GaInP₂ (R3m, rhombohedral); HSEsol; calculated widest gap near the Fermi level: 1.619 eV; calculated gap between filled and empty levels: 1.619 eV [experiment: GaInP2 (alloy, F-43m): band gap 1.9 eV (295 K)]
LiPd2Sn, (110) film, about 9 Å thick, with Hf for the outermost Sn; AM05; work function: 3.76 eV
PtMo, (100)-oriented film, about 11 Å thick ({0001} on the underlying hexagonal axes), with Co for the outermost Mo; GGA-PBE; mean distance to the nearest neighbour: 2.648 Å; height between the outermost atoms: 8.831 Å; distance from a replaced site to the nearest atom of the rest of the film: 2.590 Å
c-boron monophosphide; SCAN; volume: 11.6 Å³ per atom [experiment: volume 11.77 Å³/atom (diffraction)]